sX-LDA gives AlSbSiS (P3m1) (on the lattice of AlAsSiS) a calculated bandgap of 0.00 eV.

LDA gives Y₂CoGa₈ (P4/mmm) (remark: doubtful: it includes the strain energy of another functional's geometry) a formation energy from the elements of -0.56 eV per atom.

rev-vdW-DF2 gives HfTiSnS₆ (R3̄) (R-3 order with 100% unlike pairs) a mean atomic volume of 21.7 Å³ per atom.

r²SCAN+D3(BJ) predicts that C₃H₃N₇O₃ (P1̄) (-1.6% biaxial strain in the (100) plane) has a mh* (harmonic average over directions) of 3.635 m0, a strain energy per atom of 0.530 meV atom⁻¹ and an average in-plane normal stress (+ tensile, − compressive) of -0.521 GPa.

PET-OMat-S (machine-learned potential) gives MoW (P4/nmm) a mean atomic volume of 16.0 Å³ per atom.

r²SCAN predicts that LaTa₂Sn₂ (I4/mmm) has a mean density of states in a window of roughly ±0.2 eV centred on EF of 0.319 states/eV per atom.

r²SCAN predicts that Fe3In2B2 (Cmmm) has a magnetic moment of 0.77 μB/atom.

N12-SX gives KTaO₃ (Cmmm) a me* of 0.49 m0. Experiment gives KTaO3 (phase not stated) an electron mass of 0.8 m_e (n-type, slightly oxygen-deficient, from transport, transport measurements).

SevenNet-l3i5 (machine-learned potential) predicts that Dy₂CuGa (P4/mmm) (-0.75% uniaxial strain along [001]) (remark: not the ground state) has a mean atomic volume of 21.8 Å³ per atom.

PBEsol predicts that ScCoC₂ (P4/nmm) has a formation energy from the elements of -0.42 eV per atom.

HSE06 predicts that Mn2CoGe (P4/mmm) (remark: doubtful: it relaxed to a cell whose proportions differ from the given one's by over 8%) has a B0 of 77 GPa.

r²SCAN predicts that ZnSiO3 (Ibam) (+1% uniaxial strain along [001]) has a strain energy per atom of 0.805 meV atom⁻¹ and a uniaxial stress σ (positive in tension) of 1.878 GPa.

revTPSS predicts that Na₃TeF (Pm3̄m) (+0.5% biaxial strain in the (001) plane) (remark: doubtful) has a mh* (harmonic average over directions) of 0.799 m0.

PBEsol gives CsCl-type FeAl (+4.5% shear strain between [001] and [110]) a mean nearest-neighbor separation of 2.412 angstrom, a minimum first-shell coordination distance d_min of Al of 2.412 angstrom and a distance from aluminum to the furthest atom in its first coordination sphere of 2.517 angstrom.

HISS predicts that MnFe₄Al₃ (P4/mmm) (+2% uniaxial strain along [001], other dimensions held) (remark: doubtful: the cell isn't fully relaxed) has a magnetic moment of 1.73 μB/atom.

WC predicts that CrN (I4/mmm) has a mean density of states in a window of roughly ±0.4 eV centred on EF of 0.781 states/eV per atom and a maximum site-projected spin moment of 2.033 Bohr magnetons. Experimentally, CrN (orthorhombic, Pnma) has an ordered moment of 2.4 μB (for Cr).

HSE06 gives U₂PdC₂ (I4/mmm) a calculated bandgap of 0.00 eV.

HSE06 gives Ca₂RuCuO₆ (R3) (on the lattice of Ca2RuAgO6) (remark: doubtful) a magnetic moment of 0.10 μB/atom.

PBEsol gives Pd₃Ge (I4/mcm) (at 9 GPa) (remark: doubtful: the average over energy may be far from the value at the Fermi level itself, and can even change the other way) a mean density of states in a window of roughly ±0.4 eV centred on EF of 0.313 states/eV per atom.

optB88-vdW predicts that Mn₂C (P6₃/mmc) has a formation energy from the elements of -0.12 eV per atom.

rev-vdW-DF2 gives La₂GeI₂ (R3̄m) (at 4 GPa) a lattice parameter along the a axis of 4.318 angstrom, a c-axis length of 30.85 angstrom, a mass density of 6.043 g cm⁻³, a mean nearest-neighbor separation of 3.090 angstrom, a minimum first-shell coordination distance d_min of I of 3.220 angstrom and a distance from iodine to the furthest atom in its first coordination sphere of 3.220 angstrom. In experiments on La2GeI2 (R-3m) at ambient pressure, a = 4.465, c = 32.591 Å (diffraction).

PBEsol predicts that NbNi2Si2 (I4/mmm) has a c33 of 334.9 GPa, a c44 of 91.58 GPa, a ν (Hill average) of 0.316, a longitudinal wave velocity of the polycrystalline aggregate of 6.833 km/s, a S-wave velocity of the polycrystalline material of 3.545 km/s and a Debye temperature derived from elastic moduli of 506.9 K.

PBEsol gives Co₂Pd₂Cu₃ (Imm2) (+1% uniaxial strain along [100]) a distance from palladium to the furthest atom in its first coordination sphere of 2.641 angstrom and an average strain perpendicular to the loading direction of -0.333 %.

PBEsol gives WTiSn₂Se₈ (C2/m) (on the lattice of WTiSn2S8) a mean density of states in a window of roughly ±0.4 eV centred on EF of 0.437 states/eV per atom.

HSE06 gives MgMo₅S₈ (F4̄3m) (remark: doubtful) a me* of 0.94 m0.

HSE06 gives La₃Hg₂Sn₄ (C2/m) a calculated bandgap of 0.00 eV.

PET-OMat-S (machine-learned potential) gives Ga₂Al₅P₇ (R3m) a formation energy from the elements of -0.57 eV per atom.

r²SCAN predicts that La₂YO₂ (I4/mmm) (+1.2% uniaxial strain along [100]) has a c-axis length of 17.89 angstrom, a mass density of 4.467 g cm⁻³, a mean nearest-neighbor separation of 2.698 angstrom, a minimum first-shell coordination distance d_min of Y of 4.041 angstrom, a distance from yttrium to the furthest atom in its first coordination sphere of 4.349 angstrom and an average strain perpendicular to the loading direction of -0.296 %.

r²SCAN+rVV10 predicts that Cu₆InGe (P4/mmm) has a calculated bandgap of 0.00 eV.

LDA predicts that rutile MgF₂ (+3% biaxial strain in the (110) plane) has a calculated bandgap of 6.36 eV. When unstrained MgF2 (P42/mnm) is measured, the band gap is 12.4 eV (reflectance).

MACE-MPA-0 (machine-learned potential) predicts that Fe₅Pt₄Ni (Pmmm) (+1.2% biaxial strain in the (001) plane) has a mean atomic volume of 13.8 Å³ per atom.

r²SCAN predicts that CuHf (Pm3̄m) has a magnetic moment of 0.00 μB/atom.